Computed values

Task: estimate the r2SCAN+U result for CoGaCrO₄ [P4₁22, tetragonal].
Answer: shear modulus G 82.2 GPa, elastic modulus 218 GPa, Poisson's ratio σ 0.33, density 5.65 g/cm^3, B 209 GPa and universal anisotropy index A^U 0.12

Q: What does r2SCAN meta-GGA give for Zr3Pt3ZnIn2 [Amm2]?
A: The shear modulus G is 64.8 GPa, the elastic modulus is 170 GPa, the Poisson's ratio σ is 0.31, the density is 11.3 g/cm^3, the B is 148 GPa and the universal anisotropy index A^U is 0.30.

Task: estimate the r2SCAN meta-GGA result for Mg4AuSn3 [P4/mmm].
Answer: shear modulus G 12.2 GPa, elastic modulus 34.0 GPa, Poisson's ratio σ 0.40, density 6.13 g/cm^3, B 55.9 GPa and universal anisotropy index A^U 0.16

Q: What does r2SCAN meta-GGA give for La3Ru4Ga4 [I-43m]?
A: The shear modulus G is 39.1 GPa, the elastic modulus is 105 GPa, the Poisson's ratio σ is 0.34, the density is 8.01 g/cm^3, the B is 110 GPa and the universal anisotropy index A^U is 0.12.

Q: What does r2SCAN meta-GGA give for ScCo2IrB [P4/mmm]?
A: The shear modulus G is 92.6 GPa, the elastic modulus is 236 GPa, the Poisson's ratio σ is 0.27, the density is 9.71 g/cm^3, the B is 173 GPa and the universal anisotropy index A^U is 0.75.

Task: estimate the r2SCAN meta-GGA result for Ta₄Ga₂C [Pbam, orthorhombic].
Answer: shear modulus G 119 GPa, elastic modulus 299 GPa, Poisson's ratio σ 0.25, density 13.2 g/cm^3, B 201 GPa and universal anisotropy index A^U 0.14

Q: What does r2SCAN+rVV10 give for CaSnTe₂ [P4/mmm, tetragonal]?
A: The shear modulus G is 26.2 GPa, the elastic modulus is 65.8 GPa, the Poisson's ratio σ is 0.25, the density is 5.36 g/cm^3, the B is 44.3 GPa and the universal anisotropy index A^U is 2.0.

Task: estimate the r2SCAN meta-GGA result for LaYGa₆ [P6̄m2, hexagonal].
Answer: shear modulus G 44.3 GPa, elastic modulus 111 GPa, Poisson's ratio σ 0.25, density 6.56 g/cm^3, B 72.6 GPa and universal anisotropy index A^U 0.35

Task: estimate the r2SCAN meta-GGA result for Dy₆Ni₂Ga [Immm, orthorhombic].
Answer: shear modulus G 24.8 GPa, elastic modulus 65.7 GPa, Poisson's ratio σ 0.32, density 8.88 g/cm^3, B 61.6 GPa and universal anisotropy index A^U 0.15

Q: What does r2SCAN meta-GGA give for FePd₂ [P3̄m1, trigonal]?
A: The shear modulus G is 62.3 GPa, the elastic modulus is 167 GPa, the Poisson's ratio σ is 0.34, the density is 10.5 g/cm^3, the B is 175 GPa and the universal anisotropy index A^U is 1.0.

Q: What does r2SCAN meta-GGA give for Sc₃Mg₂Hf₂ [Cmmm, orthorhombic]?
A: The shear modulus G is 34.3 GPa, the elastic modulus is 86.5 GPa, the Poisson's ratio σ is 0.26, the density is 5.46 g/cm^3, the B is 60.5 GPa and the universal anisotropy index A^U is 3.5.

Task: estimate the r2SCAN meta-GGA result for ZnAl₂(SeO₃)₄ [Pc, monoclinic].
Answer: shear modulus G 36.9 GPa, elastic modulus 94.0 GPa, Poisson's ratio σ 0.27, density 4.22 g/cm^3, B 68.7 GPa and universal anisotropy index A^U 0.36

Q: What does r2SCAN meta-GGA give for SrZn [Cmcm, orthorhombic]?
A: The shear modulus G is 9.8 GPa, the elastic modulus is 26.2 GPa, the Poisson's ratio σ is 0.34, the density is 4.06 g/cm^3, the B is 25.8 GPa and the universal anisotropy index A^U is 1.3.

Q: What does r2SCAN meta-GGA give for Ca3CoC4 [C2/m]?
A: The shear modulus G is 32.3 GPa, the elastic modulus is 84.9 GPa, the Poisson's ratio σ is 0.31, the density is 3.11 g/cm^3, the B is 73.6 GPa and the universal anisotropy index A^U is 5.9.

Task: estimate the r2SCAN+rVV10 result for C14H8Cl4K2O5 [C2/c].
Answer: shear modulus G 5.5 GPa, elastic modulus 15.0 GPa, Poisson's ratio σ 0.36, density 1.90 g/cm^3, B 16.5 GPa and universal anisotropy index A^U 4.2

Task: estimate the r2SCAN meta-GGA result for TaPt₃ [Pmmn, orthorhombic].
Answer: shear modulus G 96.7 GPa, elastic modulus 261 GPa, Poisson's ratio σ 0.35, density 20.4 g/cm^3, B 284 GPa and universal anisotropy index A^U 0.71

Q: What does r2SCAN meta-GGA give for Ni₂NbAl [P6₃/mmc, hexagonal]?
A: The shear modulus G is 93.3 GPa, the elastic modulus is 241 GPa, the Poisson's ratio σ is 0.29, the density is 7.35 g/cm^3, the B is 196 GPa and the universal anisotropy index A^U is 0.16.

Q: What does r2SCAN+rVV10 give for C14H11GdN2O11 [P-1]?
A: The shear modulus G is 16.4 GPa, the elastic modulus is 42.0 GPa, the Poisson's ratio σ is 0.28, the density is 2.39 g/cm^3, the B is 24.5 GPa and the universal anisotropy index A^U is 2.9.

Q: What does r2SCAN meta-GGA give for MgTaRu₂ [P4/mmm, tetragonal]?
A: The shear modulus G is 93.8 GPa, the elastic modulus is 240 GPa, the Poisson's ratio σ is 0.28, the density is 11 g/cm^3, the B is 179 GPa and the universal anisotropy index A^U is 0.29.

Q: What does r2SCAN meta-GGA give for BaMg₂Pt [Cmcm, orthorhombic]?
A: The shear modulus G is 21.0 GPa, the elastic modulus is 53.3 GPa, the Poisson's ratio σ is 0.27, the density is 5.89 g/cm^3, the B is 37.0 GPa and the universal anisotropy index A^U is 0.30.

Q: What does r2SCAN meta-GGA give for Bi₂CuAlS₅ [Cmc2₁, orthorhombic]?
A: The shear modulus G is 18.1 GPa, the elastic modulus is 44.7 GPa, the Poisson's ratio σ is 0.23, the density is 5.59 g/cm^3, the B is 22.1 GPa and the universal anisotropy index A^U is 2.3.

Q: What does r2SCAN+U give for La₅W₂O₁₂ [C2/m, monoclinic]?
A: The shear modulus G is 60.2 GPa, the elastic modulus is 159 GPa, the Poisson's ratio σ is 0.32, the density is 7.13 g/cm^3, the B is 150 GPa and the universal anisotropy index A^U is 0.24.

Task: estimate the r2SCAN meta-GGA result for MnCoAl₂ [I4/mmm, tetragonal].
Answer: shear modulus G 84.0 GPa, elastic modulus 210 GPa, Poisson's ratio σ 0.25, density 5.56 g/cm^3, B 139 GPa and universal anisotropy index A^U 2.3

Task: estimate the r2SCAN meta-GGA result for C16 Zr2Ni [I4/mcm].
Answer: shear modulus G 17.8 GPa, elastic modulus 51.0 GPa, Poisson's ratio σ 0.43, density 7.29 g/cm^3, B 122 GPa and universal anisotropy index A^U 3.5
Measurements on it find a density of 7.234 g/cm³ (single crystal, 293 K) and a bulk modulus of 119 GPa (CuAl2 (C16) type, extrapolated to 0 K). Measurements on Zr2Ni (I4/mcm) find a Young's modulus of 76.82 GPa (polycrystal, film, nanoindentation).

Task: estimate the r2SCAN+rVV10 result for ordered InSb₀.₅As₀.₅ [I4̄2d, tetragonal].
Answer: shear modulus G 25.1 GPa, elastic modulus 64.9 GPa, Poisson's ratio σ 0.29, density 5.66 g/cm^3, B 52.2 GPa and universal anisotropy index A^U 0.65

Q: What does r2SCAN+U give for Na₂U(PO₄)₂ [P3̄, trigonal]?
A: The shear modulus G is 20.3 GPa, the elastic modulus is 53.8 GPa, the Poisson's ratio σ is 0.33, the density is 4.08 g/cm^3, the B is 48.6 GPa and the universal anisotropy index A^U is 1.1.

Task: estimate the r2SCAN+U result for Co₂P₃O₁₀ [C2/c, monoclinic].
Answer: shear modulus G 24.7 GPa, elastic modulus 64.0 GPa, Poisson's ratio σ 0.30, density 2.71 g/cm^3, B 50.0 GPa and universal anisotropy index A^U 1.1

Q: What does r2SCAN meta-GGA give for Hf₂NiCu₃ [P4mm, tetragonal]?
A: The shear modulus G is 60.7 GPa, the elastic modulus is 161 GPa, the Poisson's ratio σ is 0.33, the density is 11.5 g/cm^3, the B is 155 GPa and the universal anisotropy index A^U is 1.3.

Task: estimate the r2SCAN meta-GGA result for CuPF6 [Fm-3m].
Answer: shear modulus G 4.2 GPa, elastic modulus 12.1 GPa, Poisson's ratio σ 0.45, density 3.08 g/cm^3, B 43.1 GPa and universal anisotropy index A^U 1.1

Q: What does r2SCAN+U give for Be₃Mn₄Ge₃O₁₂Se [P4̄3n, cubic]?
A: The shear modulus G is 39.3 GPa, the elastic modulus is 105 GPa, the Poisson's ratio σ is 0.34, the density is 3.96 g/cm^3, the B is 111 GPa and the universal anisotropy index A^U is 0.26.

Q: What does r2SCAN meta-GGA give for BaPr2In2O7 [P42/mnm]?
A: The shear modulus G is 59.2 GPa, the elastic modulus is 156 GPa, the Poisson's ratio σ is 0.31, the density is 6.96 g/cm^3, the B is 139 GPa and the universal anisotropy index A^U is 0.05.

Q: What does r2SCAN meta-GGA give for ScPdAg [Cmcm, orthorhombic]?
A: The shear modulus G is 33.0 GPa, the elastic modulus is 90.1 GPa, the Poisson's ratio σ is 0.37, the density is 8.21 g/cm^3, the B is 111 GPa and the universal anisotropy index A^U is 2.2.